Al2NP in P-6m2 / TASK / m_e*: 0.23 m_e
L12 Pt₃Ag in Pm-3m / PBEsol / ν_H: 0.359 / longitudinal wave velocity of the polycrystalline aggregate: 4.255 km/s / transverse elastic wave velocity in the polycrystal: 1.993 km/s / θ_D from the mean sound velocity: 269.3 K
GaBi in Pm-3m / PBEsol / E_f: 0.10 eV per atom
Ga₂AlAs₃ in P3m1 / GW (G₀W₀@PBE) / computed direct band gap: 1.198 eV
AuBiO₂ in P4mm / r²SCAN+D3(BJ) (remark: doubtful) / D(E) averaged from about 0.2 eV below to about 0.2 eV above E_F: 0.076 states/eV per atom
body-centered cubic Ru / LDA / D(E) averaged from about 0.2 eV below to about 0.2 eV above E_F: 1.881 states/eV per atom / mean magnitude of the group velocity on the Fermi surface: 3.843 10⁵ m/s
orthorhombic MgGeN2 in Pna21 / HSE06@PBE / computed E_gap: 4.09 eV; vs expt.: MgGeN2 (Pna21): band gap = 4.28 eV (film, optical transmittance)
tetragonal ZrO₂ / PBE / m_e*: 0.81 m_e
B-Nb2O5 in C2/c / BLYP / E_f: -2.93 eV per atom; vs expt.: Nb2O5 (phase not stated): formation enthalpy = -463.2 kcal/mol (298 K)
BN in F-43m / r2SCAN / mean clamped-ion dielectric constant: 4.458; vs expt.: electronic permittivity = 4.5 (zincblende)
TaNb₂AsO₁₀ in P-4 / PET-OMat-S+D3(BJ) (machine-learned potential) (remark: without LO-TO splitting) / ω_max(Γ): 992 cm⁻¹
HgGaAlO4 in R3m, +4.5% shear strain between [11-20] and [0001] / PBEsol (remark: doubtful: the cells may differ in a second way, such as a distortion that only some of them made, so their differences needn't come from the stated change) / average nearest-neighbor distance: 1.954 Å / shortest Al–neighbor distance in the first coordination shell: 1.968 Å / largest Al–ligand distance in the first coordination shell: 2.093 Å
Ti₅MoN₆ in C2/m, under uniaxial strain of -3.6% in the [001] direction / SCAN / D(E) averaged from about 0.4 eV below to about 0.4 eV above E_F: 0.417 states/eV per atom
Heusler MnPd2Sb in Fm-3m / SevenNet-l3i5 (machine-learned potential) / volume per atom: 16.9 A^3/atom; vs expt.: volume = 16.48 Å³/atom (diffraction)
Ga₂LuAlO₆ in R3, uniaxial ε_[0001] = +2%, ε_⊥ = 0 / r2SCAN / harmonic average of the effective mass of holes over crystal directions: 2.153 m_e
WMo₃Si₈ in C2/m, +0.8% (001) biaxial strain / r2SCAN / cell length a: 8.515 Å / b-axis lattice constant: 3.231 Å / cell parameter along the c axis: 12.37 Å / density: 7.105 g/cm^3 / average nearest-neighbor distance: 2.595 Å / shortest Si–neighbor distance in the first coordination shell: 2.586 Å